triclinic Hg2Zn3Se2STe2 in P1, No. 1, 59% unlike-species pairs, P1 ordering by SevenNet-l3i5 (machine-learned potential) -> bulk modulus 46 GPa
cubic VGaF3 in Pm-3m, No. 221, -2% (001) biaxial strain by DFT-HSE06 -> calculated bandgap 1.7 eV
Ta2Mo3 in I4/mmm by EAM (force field) (remark: without LO-TO splitting) -> maximum zone-center phonon frequency (no LO-TO splitting) 212 cm^-1
1T-TaTe2 in P-3m1, No. 164 by RPA@r2SCAN -> enthalpy of formation -0.4 eV/atom
triclinic C24H16F4I2N2 in P-1, No. 2, +1.2% axial strain in the [010] direction by MS-PBEl (remark: doubtful: the k-points may have missed a band edge, or a crossing of bands) -> average electron effective mass 7.55 m0
Y3Al5O12 garnet by DFT-PBEsol -> atomic volume 11 Å³/atom [experiment: volume 10.80 Å³/atom (293 K, diffraction)]
orthorhombic SmCuGe in Cmcm, No. 63 by PET-OMat-S (machine-learned potential) -> Debye temperature from elastic constants 301.8 K
hexagonal W2MoCrN4 in P-62m, No. 189 by DFT-r2SCAN (remark: doubtful) -> DOS within ~0.4 eV of EF 0.414 states/eV per atom, spin polarization around the Fermi energy 31.52 %, max. atomic spin moment ms 1.887 Bohr magnetons, relative energy E_rel (reference: P-6m2 ordering) -36.73 meV atom⁻¹
tetragonal HfIr in P4/mmm, No. 123 by MACE-MPA-0 (machine-learned potential) -> elastic constant C44 64.91 GPa, Hill-averaged Poisson ratio 0.395, polycrystalline P-wave velocity 3.606 km/s, speed of sound (shear waves, polycrystal) 1.500 km/s, Debye temperature from elastic constants 194.9 K
monoclinic Ba2Sr4N3H3 in C2/m, No. 12 by DFT-HSE06 -> average electron effective mass 0.58 m0
rhombohedral BaOsF6 in R-3m, No. 166 by DFT-PBEsol -> atomic volume 15 Å³/atom
orthorhombic CuAlSe2 in Fdd2, No. 43 by PBEsol0 -> calculated bandgap 2.9 eV [experiment: CuAlSe2 (chalcopyrite, I-42d): band gap 2.67 eV (298 K)]
FeGaI6 in Cm, at 1 GPa by DFT (LDA) -> max. atomic spin moment ms 3.365 Bohr magnetons
tetragonal Mn4NiIr3 in I4/mmm, No. 139 by DFT (LDA) -> atomic volume 13 Å³/atom
triclinic Ti4NbW3Cu4 in P-1, No. 2, external pressure of 2.5 GPa by DFT-PBEsol -> calculated bandgap 0.0 eV
Li2SnGeS4 in Cm, -1.5% biaxial strain in the (100) plane by DFT-r2SCAN (remark: doubtful) -> average electron effective mass 0.53 m0
C10H6N2O4 in P-1, at 3 GPa by optPBE-vdW -> atomic volume 9 Å³/atom [experiment: C10H6N2O4 (P-1) at ambient pressure: volume 10.78 Å³/atom (diffraction)]
VIr2Zn in P4/mmm by DFT-PBEsol -> wavenumber of the lowest-lying optical phonon at the Brillouin zone centre (negative if imaginary) 88.16 cm^-1
C2H2Cl4 in P21/c, at 0.5 GPa by rVV10 -> calculated minimum vertical band gap 4.761 eV
cubic Ba4Co in Pm-3m, No. 221 by DFT (LDA) (remark: doubtful: it includes the strain energy of another functional's geometry) -> enthalpy of formation 0.3 eV/atom
triclinic HgGa2SSe3 in P1, No. 1 by DFT-HSE06 -> enthalpy of formation -0.6 eV/atom
tetragonal Eu2AgGa7 in P-4m2, No. 115 by PBE+U -> enthalpy of formation -0.4 eV/atom
triclinic C8H6I4 in P-1, No. 2, external pressure of 4.5 GPa by TASK -> calculated minimum vertical band gap 2.853 eV
hexagonal Zr3TiSb4 in P-6m2, No. 187, 0% unlike-species pairs, P-6m2 ordering by r2SCAN+SOC (remark: doubtful: it includes the strain energy of another functional's geometry) -> relative energy E_rel (reference: P3m1 ordering) 0.747 meV atom⁻¹